{"compound": "CsSc(SeO3)2", "space_group": "Pnma", "method": "r2SCAN0", "theoretical electronic band gap [eV]": 6.96, "experiment": "optical gap 5.2 eV (298 K, UV-vis diffuse reflectance)"}
{"compound": "2H-SnS2", "space_group": "P-3m1", "method": "HSE06+D3", "theoretical electronic band gap [eV]": 2.19, "experiment": "band gap 2.28 eV (single crystal, 300 K, indirect, XPS and IPES)"}
{"compound": "orthorhombic Zn2BaAs2", "method": "BLYP", "theoretical electronic band gap [eV]": 0.13, "experiment": "Zn2BaAs2 (tetragonal ThCr2Si2-type (beta), I4/mmm): band gap 0.23 eV (ceramic, four-probe dc conductivity)"}
{"compound": "orthorhombic antimony trifluoride (SbF3)", "space_group": "Ama2", "method": "HSEsol", "theoretical electronic band gap [eV]": 5.64, "experiment": "optical gap 4.3 eV (UV-vis-NIR absorption edge)"}